Computed values

With MACE-MPA-0 (machine-learned potential), we obtain for SnGe3Te4 (#221) a mean atomic volume of 28 Å^3/atom.
Calculations on GaFeCo2 (#123) with r2SCAN+rVV10 yield a mean atomic volume of 11 Å^3/atom. Measurements on GaFeCo2 (Fm-3m) find a volume of 11.80 Å³/atom (diffraction).
Calculations on tetragonal TlInTe2 (I4/mcm) (at 1.5 GPa) with WC yield a mean atomic volume of 30 Å^3/atom. In experiments on TlInTe2 (I4/mcm) at ambient pressure, the volume is 32.38 Å³/atom (diffraction).
Calculations on GaIrZrMg (#216) with LDA yield a mean atomic volume of 16 Å^3/atom.
Calculations on Cu2RhTi (#139) with SCAN+rVV10 yield a mean atomic volume of 13 Å^3/atom.
Calculations on Ag3Ir (#65) with PET-OMat-S (machine-learned potential) yield a mean atomic volume of 17 Å^3/atom.
With r2SCAN+SOC, we obtain for ZnNaSeH (#166) (under biaxial strain of -0.75% in the (11-20) plane) a mean atomic volume of 18 Å^3/atom.
With HSE06, we obtain for HfPd (Pmma) a mean atomic volume of 18 Å^3/atom.
Calculations on SnHg2GeP4 (#82) with HSE06 yield a mean atomic volume of 24 Å^3/atom.
Calculations on WC (#225) with PBEsol yield a mean atomic volume of 10 Å^3/atom. In experiments on WC (P-6m2), the volume is 10.38 Å³/atom (300 K, diffraction).
With PBEsol, we obtain for Mn2AlPb (I4mm) a mean atomic volume of 16 Å^3/atom.
With HSE06, we obtain for Cu2Ca3 (#71) a mean atomic volume of 28 Å^3/atom.
With r²SCAN, we obtain for MoZr5 (#12) a mean atomic volume of 22 Å^3/atom.
With r²SCAN, we obtain for ZnCuPtHf (#216) a mean atomic volume of 15 Å^3/atom.
Calculations on Lu2C3N6 (#155) with r2SCAN+SOC yield a mean atomic volume of 15 Å^3/atom. Experimentally, it has a volume of 15.16 Å³/atom (293 K, diffraction).
With AM05, we obtain for Sn3Ir2Sc3 (#189) a mean atomic volume of 19 Å^3/atom.